First-principles data

| Compound | Symmetry | Case | Functional | Remark | Result | experimental value |
|---|---|---|---|---|---|---|
| VWGeSi3 | Amm2 | Fe_W center, 1 in every 6 substituted | DFT-r2SCAN | - | a 4.501 angstrom; b-axis length 4.519 angstrom; unit-cell edge length c 7.840 angstrom; mean distance between the dopant and its 10 nearest neighbours 2.574 angstrom; ΔV_atom/V_atom -1.392 % | - |
| NiBiF5 | C2/c | - | DFT-PBEsol | not the ground state | largest local magnetic moment (spin contribution) 1.668 μ_B | - |
| MgZn4O5 | Immm | - | DFT (LDA) | - | computed direct band gap 1.366 eV | Zn0.8Mg0.2O (alloy, Fm-3m): smallest direct gap = 4.73 eV (film, abstract says band gap) |
| Mn6Co5Pt | Immm | - | SevenNet-0 (machine-learned potential) | without LO-TO splitting | highest phonon wavenumber at q = 0 (without LO–TO splitting) 257 cm^-1 | - |
| (100)-oriented VRu4Ge3 surface | I4/mmm | 6.3 Å thick film | DFT-r2SCAN | - | magnetization M 0.00 Bohr magnetons per atom | - |
| Ca2Pt7CuP3 | I-4m2 | H_i^× center, 26-atom supercell, elemental reference states | SOGGA | doubtful: it includes the strain energy of another functional's geometry | E_f 0.19 eV | - |
| Zr3InB | Pm-3m | Va_B^× center, cell size N_atoms = 35 | DFT (LDA) | - | DOS near E_F (about ±0.4 eV) 0.736 states/eV per atom | - |
| TeS2 | C2 | free-standing 2D crystal, 4L | HSE06+D3 | - | cleavage energy 0.19 J/m² | - |